{"compound": "TaNbN2 (tantalum niobium nitride)", "space_group": "Pmm2, orthorhombic", "system": "at 6 GPa", "method": "GGA-PBEsol", "average volume per atom [Å^3/atom]": 10}
{"compound": "intermetallic Ag3Cu4Al3", "space_group": "P3m1, trigonal", "system": "+1.5% biaxial strain in the (0001) plane", "method": "r²SCAN", "average volume per atom [Å^3/atom]": 15}
{"compound": "cubic perovskite LiWO3", "space_group": "Pm-3m, cubic", "method": "PET-MAD-S 1.6 (machine-learned potential)", "average volume per atom [Å^3/atom]": 12}
{"compound": "rutile FeF2", "space_group": "P42/mnm", "system": "+1% uniaxial strain along [100]", "expt.": "unstrained FeF2 (P42/mnm): volume = 12.17 Å³/atom (diffraction)", "method": "GGA-PBE", "average volume per atom [Å^3/atom]": 12}